- Sn2TeO7 [I-42d, No. 122]: r2SCAN+rVV10 volume 11.6 Å³ per atom
- MgAl2Se4 [I-4, No. 82], Mg on the Al site: r2SCAN+rVV10, against HSE06's band edges defect's acceptor level, above the valence-band top 0.96 eV, defect's deepest level, from the nearer band edge 0.96 eV
- Hf2Sn2N [P-3m1, No. 164]: r2SCAN net moment 0.00 μB per atom
- CuAlSnSe4 (001) surface [I-4, No. 82], against: TiO2: band alignment (HSE06, as a correction to r2SCAN+rVV10) barrier for electrons from rutile TiO2 by HSE06 at the most stable face 0.99 eV, barrier for holes from rutile TiO2 by HSE06 -2.78 eV, limiting barrier from rutile TiO2 by HSE06 -2.78 eV
- TlBiCl6 [C2/m, No. 12]: optB86b-vdW net moment 0.00 μB per atom
- rock-salt AgF: r2SCAN volume 14.9 Å³ per atom [expt.: volume = 14.89 Å³/atom (diffraction)]
- LiZn2GaO4 [Cmc21, No. 36]: a hybrid's calculation of manganese's light (HSE06 ΔSCF on r2SCAN+U's structure, scaled to measurement) energy of Mn²⁺'s emission 2.30 eV
- Na2WO4 [Fddd, No. 70], element: Na, temperature: 600, vacancies: 2: PET-MAD corrected by r2SCAN, by classical dynamics log10 of Na's tracer diffusion coefficient (or its upper limit) at 600 K with 2% of its sites empty, in dynamics under a potential corrected by DFT -6.22 cm²/s, log ionic conductivity of Na (or its upper limit) at 600 K with 2% of its sites empty -1.08 log₁₀ of S/cm, activation energy of Na's diffusion with 2% of its sites empty, in dynamics under a potential corrected by DFT 0.18 eV
- Ba3Al5 [P63/mmc, No. 194]: r2SCAN net moment 0.00 μB per atom
- CsY2CuS4 [Cmcm, No. 63]: r2SCAN energy of formation -1.91 eV per atom
- NaOH [Pnma, No. 62]: HSE06 calculated band gap 5.30 eV
- NaHf4P5 (001) surface [C2/m, No. 12]: r2SCAN surface energy 0.85 J/m²
- AlSbO4 [R32, No. 155]: HSE06 calculated least direct gap 3.74 eV
- CsMoO3(OH) [P21/c]: DD-r2SCANH with spin-orbit coupling calculated band gap 7.96 eV
- CaBeO2 [P3121, No. 152]: r2SCAN net moment 0.00 μB per atom
- γ-Nb4N3 (001) surface: r2SCAN surface energy 1.82 J/m²